Computed values

According to r2SCAN, Pb substituting for Al (site 2 of 5) in Al5B2P2As5 (R3m) (1 in 15) has a cell length a of 3.814 Å, a c-axis length of 66.59 Å, an average distance from the dopant site to its 4 nearest neighbors of 2.695 Å and a lattice volume change on a per-atom basis of 1.873 %. At the r2SCAN level, La5As4S (Fmmm) shows a cell length a of 6.142 Å, a b of 6.144 Å and a c-axis length of 30.70 Å. According to r2SCAN, P substituting for S (3-fold site) in Tl2Cu2ZrS4 (P-1) (1 in 12) has a cell length a of 3.746 Å, a b of 7.208 Å, a c-axis length of 7.699 Å, a mean distance between the dopant and the closest atom of 2.298 Å and a lattice volume change on a per-atom basis of 0.083 %. At the r2SCAN level, the La-Ru-Zn compound La3Ru2Zn9 (C2/m) shows a cell length a of 13.11 Å, a b of 9.634 Å and a c-axis length of 4.433 Å. According to r2SCAN, Sc substituting for La in T′-La2CuO4 (I4/mmm) (1 in 10) has a cell length a of 3.967 Å, a c-axis length of 12.52 Å, an average distance from the dopant site to its 4 nearest neighbors of 2.066 Å and a lattice volume change on a per-atom basis of -2.071 %. According to r2SCAN, Pb substituting for Mo (site 4 of 4) in Mo15Co (Pm-3m) (1 in 30) has a cell length a of 6.299 Å, an average distance from the dopant site to its 8 nearest neighbors of 2.824 Å and a lattice volume change on a per-atom basis of 1.299 %. According to r2SCAN, calcium lanthanum nitride (Ca2LaN2) (R-3m) has a cell length a of 3.675 Å, a c-axis length of 28.60 Å, a theoretical density of 3.680 g cm⁻³, a ⟨dNN⟩ of 2.487 Å and a minimum interatomic distance of 2.453 Å. At the r2SCAN level, the Mg-Au-Ag compound Mg2Au3Ag3 (Immm) shows a cell length a of 4.782 Å, a b of 4.787 Å, a c-axis length of 12.24 Å, a theoretical density of 11.42 g cm⁻³, a ⟨dNN⟩ of 2.797 Å and a minimum interatomic distance of 2.767 Å. At the r2SCAN level, ZnSi3O7 (Cc) shows a cell length a of 6.944 Å, a b of 7.867 Å and a c-axis length of 9.155 Å. According to r2SCAN, Ge substituting for Al (next to 4 P) in Ga3Al2P3Sb2 (R3m) (25% Ge) has a cell length a of 4.097 Å, a c-axis length of 49.25 Å, an average distance from the dopant site to its 4 nearest neighbors of 2.409 Å and a lattice volume change on a per-atom basis of 0.796 %. At the PBEsol level, a (001) surface slab of thorium(IV) carbide (thickness: approx. 8 Å) shows a cell length a of 3.743 Å, a ⟨dNN⟩ of 2.522 Å and a vertical distance between the top and bottom atoms of 5.161 Å. Experiment gives LuPO4 (I41/amd) a density of 6.53 g/cm³. At the HSE06 level, LuPO4 (I41/a) shows a cell length a of 4.768 Å, a c-axis length of 11.05 Å, a theoretical density of 7.137 g cm⁻³, a ⟨dNN⟩ of 1.671 Å and a minimum interatomic distance of 1.545 Å. In the lab, EuBi2O4Br (P4/mmm) shows a = 3.901, c = 9.179 Å (diffraction). At the PBEsol level, EuBi2O4Br (P4/mmm) shows a cell length a of 3.892 Å and a c-axis length of 9.148 Å. At the r2SCAN+D3(BJ) level, a Mn-for-Sb substitution (site 1 of 3) in SbTe (P-3m1) (1 in every 18 substituted) shows a cell length a of 4.267 Å, a c-axis length of 24.05 Å, an average distance from the dopant site to its 6 nearest neighbors of 2.928 Å and a lattice volume change on a per-atom basis of -1.269 %. At the PBEsol level, the La-Ni compound La2Ni (C2/m) shows a cell length a of 11.91 Å, a b of 3.755 Å, a c-axis length of 8.733 Å, a theoretical density of 7.197 g cm⁻³, a ⟨dNN⟩ of 2.724 Å and an interaxial angle β in the conventional cell of 127.3 deg. According to r2SCAN, the Ta-W-Co-Ni compound TaWCo3Ni3 (Amm2) has a cell length a of 4.121 Å, a b of 5.110 Å, a c-axis length of 8.786 Å, a theoretical density of 12.88 g cm⁻³, a ⟨dNN⟩ of 2.475 Å and an average bond length from Ta to its 12 closest atoms of 2.556 Å.